Within SCAN, FeB-type zirconium monosilicide is found to have a unit cell dimension a of 7.020 Å, a cell parameter along the b axis of 3.780 Å and a lattice parameter c of 5.319 Å. Experimentally, it has a = 6.993, b = 3.784, c = 5.3 Å (powder, Debye-Scherrer XRD, on the paper's own axes). Y-124 (Y124) was studied in vdW-DF3-opt2, where its unit cell dimension a equals 3.884 Å, its cell parameter along the b axis equals 27.000 Å and its lattice parameter c equals 3.836 Å. As measured, Ba2YCu4O8 (Cmmm) has a = 3.871, b = 27.231, c = 3.84 Å (295 K, diffraction, on the paper's own axes). Within rev-vdW-DF2, MoF5 (C2/m) is found to have a unit cell dimension a of 9.606 Å, a cell parameter along the b axis of 14.327 Å, a lattice parameter c of 5.163 Å and a β angle of 96.25 °. Measurements on it find a = 9.65, b = 14.245, c = 5.31 Å (293 K, powder XRD, on the paper's own axes). Within PBE0, tetragonal barium manganese arsenide (I4/mmm) is found to have a unit cell dimension a of 4.221 Å and a lattice parameter c of 13.557 Å. Measurements on it find a = 4.169, c = 13.473 Å (tetragonal ThCr2Si2-type, single crystal, 293 K, single-crystal x-ray diffraction). Within HSEsol, L21 Pd2ZrIn is found to have a unit cell dimension a of 6.515 Å. In experiments on it, a = 6.536 Å (L2_1 Heusler, polycrystal, powder XRD). orthorhombic Na2Ga2GeS6 (Fdd2) was studied in BLYP, where its unit cell dimension a equals 12.814 Å, its cell parameter along the b axis equals 23.679 Å and its lattice parameter c equals 7.579 Å. As measured, it has a = 12.405, b = 22.73, c = 7.274 Å (293 K, diffraction, on the paper's own axes). ε-tellurium(IV) iodide was studied in LAK, where its unit cell dimension a equals 17.364 Å and its lattice parameter c equals 12.166 Å. In experiments on it, a = 16.12, c = 11.2 Å (tetragonal, X-ray diffraction). Within revPBE+D3, C15 LaPt2 (Fd-3m) is found to have a unit cell dimension a of 7.731 Å. In experiments on it, a = 7.755 Å (diffraction).